DFT results

Experiment gives Sm2Zr2O7 (Fd-3m) a Debye temperature of 513.3 K (from elastic constants, ultrasonic pulse-echo).
Q: What does r2SCAN meta-GGA give for Sm₂Zr₂O₇ (samarium zirconate) (space group Fd3̄m)?
A: The bulk over shear modulus is 1.85, the longitudinal sound speed is 6.81 km/s, the transverse sound speed is 3.82 km/s, the mean sound speed is 4.25 km/s, the Debye temperature is 530 K and the minimum lattice thermal conductivity is 1.4 W/(m K).

Q: What does r2SCAN shifted to the HSE06 gap+SOC give for NaBiWMoO8 (space group I-4)?
A: The onset of direct absorption at 1 per μm is 3.90 eV, the computed onset above band gap is 0.36 eV, the onset of direct absorption at 10 per μm is 4.00 eV, the direct absorption at 589 nm is 0.00 per μm and the efficiency of an ideal solar cell 0.5 μm thick by direct absorption is 0.1 %.

Task: estimate the r2SCAN meta-GGA result for intermetallic LaSc₅Ru₆ (space group Immm).
Answer: field gradient Vzz (La) 3.75 ×10²¹ V/m², field gradient's asymmetry (La) 0.12, quadrupole coupling size (La) 18.7 MHz and highest NQR line (La) 4.00 MHz

Q: What does r2SCAN meta-GGA give for Ca₂Ir₂Ge (calcium iridium germanide) (space group C2/c)?
A: The volume is 21 Å³ per atom.

Task: estimate the r2SCAN meta-GGA result for Li₄CuNpO₆ (lithium copper neptunium oxide) (space group C2).
Answer: formation energy -2.3 eV per atom

Q: What does r2SCAN meta-GGA give for intermetallic Hf₄Pd₂In₅ (space group P2/m)?
A: The permittivity at 633 nm (ε1) is 0.15 and the permittivity at 633 nm (ε2) is 23.

Task: estimate the r2SCAN meta-GGA result for CuTb₃SiS₇ (space group P6₃).
Answer: mean Bader charge (Tb) 1.97 e, mean Bader charge (Cu) 0.38 e, mean Bader charge (Si) 2.72 e and mean Bader charge (S) -1.29 e

Task: estimate the HSE06 hybrid DFT result for HfFe₅B₂ (hafnium iron boride) (space group Immm).
Answer: computed band gap 0.0 eV

Q: What does r2SCAN+rVV10 give for Ba₂CeCdS₅ (barium cerium cadmium sulfide) (space group Cmc2₁)?
A: The field gradient Vzz (Ce) is 9.55 ×10²¹ V/m², the field gradient's asymmetry (Ce) is 0.09, the field gradient Vzz (Cd) is 16.7 ×10²¹ V/m² and the field gradient's asymmetry (Cd) is 0.42.

Q: What does r2SCAN+rVV10 give for BaAg2Se2 (space group P-3m1)?
A: The gap slope with pressure is 28.6 meV/GPa, the computed gap slope with log volume is -1.50 eV, the computed least direct gap slope with log volume is -1.50 eV and the hydrostatic bulk modulus is 52.6 GPa.

Task: estimate the r2SCAN meta-GGA result for TaNb9 (space group P4/mmm).
Answer: interband ε2 (0.5 eV) 13, interband ε2 (0.75 eV) 6.5, interband ε2 (1 eV) 7.5, interband ε2 (1.25 eV) 10, interband ε2 (1.5 eV) 13 and interband ε2 (2 eV) 16

Task: estimate the r2SCAN meta-GGA result for intermetallic Zr₂NbZn₆ (space group P6/mmm).
Answer: field gradient Vzz (Zr) -14.2 ×10²¹ V/m², field gradient's asymmetry (Zr) 0.00, quadrupole coupling size (Zr) 60.3 MHz, highest NQR line (Zr) 18.1 MHz, field gradient Vzz (Nb) -14.8 ×10²¹ V/m² and field gradient's asymmetry (Nb) 0.00